With r2SCAN+rVV10, we obtain for the C49 ZrSi2 (010)/rhombohedral LiCoO2 (10-14) interface (remark: this method failed a lab check: work of separation) a work of separation of 2.91 J/m^2.

With r2SCAN+rVV10 with HSE06 band edges, we obtain for Ni (111) on LaInO3 (100) an electron Schottky barrier of 1.64 eV.

Calculations on In3 Zr1 (I4/mmm) with r²SCAN yield a shear modulus of elasticity of 55 GPa and an elastic modulus of 135 GPa.

Calculations on the cubic TmMg (100)/monoclinic NbAs2 (20-1) interface with r2SCAN+rVV10 yield a work of separation of 3.33 J/m^2, a minimum atom–atom distance between film and substrate of 2.63 Å and a work function difference (TmMg minus NbAs2) of -1.93 eV.

Calculations on the columbite CaNb2O6 (100)/hexagonal WSe2 (0001) interface with r2SCAN+rVV10 with HSE06 band edges yield an E_v(CaNb2O6) - E_v(WSe2) of 0.363 eV and an E_c(CaNb2O6) - E_c(WSe2) of 4.23 eV.

With r2SCAN+rVV10 with HSE06 band edges, we obtain for Pnma SrCaSn(001) on P63mc CdSe(0001)B, fit 2 an E_v(SrCaSn) - E_v(CdSe) of 1.80 eV and an E_c(SrCaSn) - E_c(CdSe) of 0.966 eV.

Calculations on the tetragonal CuGaSe2 (110)/orthorhombic MoO3 (100) interface with r2SCAN+rVV10 with HSE06 band edges yield an E_v(CuGaSe2) - E_v(MoO3) of 2.47 eV and an E_c(CuGaSe2) - E_c(MoO3) of 0.631 eV.

With r²SCAN, we obtain for lanthanum stannate (La2Sn2O7) (P2_1/c) an E_form of -2.6 eV per atom. In the lab, La2Sn2O7 (Fd-3m) shows a formation enthalpy of -3091 kJ/mol (drop solution calorimetry with the oxides' enthalpies).

Calculations on AgGaTe2 (I-42d) with r²SCAN yield an E_form of -0.3 eV per atom. When AgGaTe2 (I-42d) is measured, the formation enthalpy is -140.2 kJ/mol, or -0.3633 eV/atom.

Calculations on a PtTeSe/HfSeS heterobilayer with HSE06 with r2SCAN's spin-orbit shift yield a calculated bandgap of HfSeS of 1.41 eV and a calculated bandgap of PtTeSe of 1.13 eV.

With r²SCAN, we obtain for Ag1 Ca1 Si2 (Cmcm) a crystal density of 4.32 g/cm³, an energy above the convex hull of competing phases of 42 meV atom⁻¹, a crystal binding energy relative to isolated atoms of 3.92 eV per atom and a density of states at the Fermi energy of 0.22 per eV per atom.

With r2SCAN+rVV10 with HSE06 band edges, we obtain for the cubic BaO (100)/tetragonal BaZrN2 (001) interface an E_v(BaO) - E_v(BaZrN2) of -1.05 eV and an E_c(BaO) - E_c(BaZrN2) of 0.197 eV.

With r2SCAN+rVV10, we obtain for the rhombohedral Bi2Te2S (0001)/rhombohedral KPrS2 (0001) interface a work of separation of 0.228 J/m^2, a minimum atom–atom distance between film and substrate of 3.64 Å and a dipole potential step across the interface of 1.47 eV.

Calculations on the orthorhombic Rb2P3 (111)/cubic InP (100) interface with r2SCAN+rVV10 yield a work of separation of 0.572 J/m^2, a minimum atom–atom distance between film and substrate of 2.67 Å and a dipole potential step across the interface of -2.10 eV.

Calculations on I-42m Zr3GeO8(101) on P63mc ZnO(11-20), fit 2 with r2SCAN+rVV10 yield a work of separation of 1.88 J/m^2, a minimum atom–atom distance between film and substrate of 1.94 Å and a dipole potential step across the interface of -0.479 eV.

With r2SCAN+rVV10 with HSE06 band edges, we obtain for a HfNBr/GaGeTe heterobilayer an E_c(HfNBr) - E_c(GaGeTe) of -0.355 eV.

With r2SCAN+rVV10 with HSE06 band edges, we obtain for hexagonal Nb3Te4 (10-10) on an orthorhombic GdAlO3 (001) substrate (remark: this method failed a lab check: a barrier's change between two metals on one substrate; 4f levels left out) an electron Schottky barrier of 3.03 eV and a hole Schottky barrier of 3.80 eV.

Calculations on P63/mmc Mg(10-11) on Ia-3 Pr2O3(110) with r2SCAN+rVV10 (remark: this method failed a lab check: work of separation) yield a work of separation of 1.13 J/m^2.

Calculations on the rhombohedral Ni3S2 (10-11)/rhombohedral MgAl2Se4 (0001) interface with r2SCAN+rVV10 (remark: this method failed a lab check: work of separation) yield a work of separation of 0.304 J/m^2.

Calculations on P42/nmc ZrO2(001) on P3121 Te(10-10) with r2SCAN+rVV10 with HSE06 band edges yield an E_v(ZrO2) - E_v(Te) of -3.48 eV and an E_c(ZrO2) - E_c(Te) of 1.80 eV.

With r2SCAN+rVV10 with HSE06 band edges, we obtain for η′-Cu6Sn5 (001) on a tetragonal ZrO2 (100) substrate (remark: this method failed a lab check: a barrier's change between two metals on one substrate) an electron Schottky barrier of 1.55 eV and a hole Schottky barrier of 4.14 eV.

Calculations on Fm-3m SrO(100) on I-4 ZnAl2Te4(100) with r2SCAN+rVV10 with HSE06 band edges yield an E_v(SrO) - E_v(ZnAl2Te4) of -0.351 eV and an E_c(SrO) - E_c(ZnAl2Te4) of 2.23 eV.

Calculations on Sc3ReO (C2/m) with r²SCAN yield a r²SCAN adhesion energy per unit area on magnesium (0001) of 1.01 J/m^2, an interface energy γ_int with the (0001) face of magnesium from r²SCAN of 0.91 J/m^2 and a r2SCAN wetting ratio with Mg(0001) of 0.828.

Calculations on Dy3 Fe1 Ge3 (C2/m) with r2SCAN+rVV10 yield a DFT (r2SCAN+rVV10) work of adhesion to the magnesium (0001) surface of 1.28 J/m^2, an interface energy with Mg(0001) (r2SCAN+rVV10) of 0.63 J/m^2 and a ratio of work of adhesion to work of cohesion for the interface with Mg(0001) (DFT, r2SCAN+rVV10) of 0.902.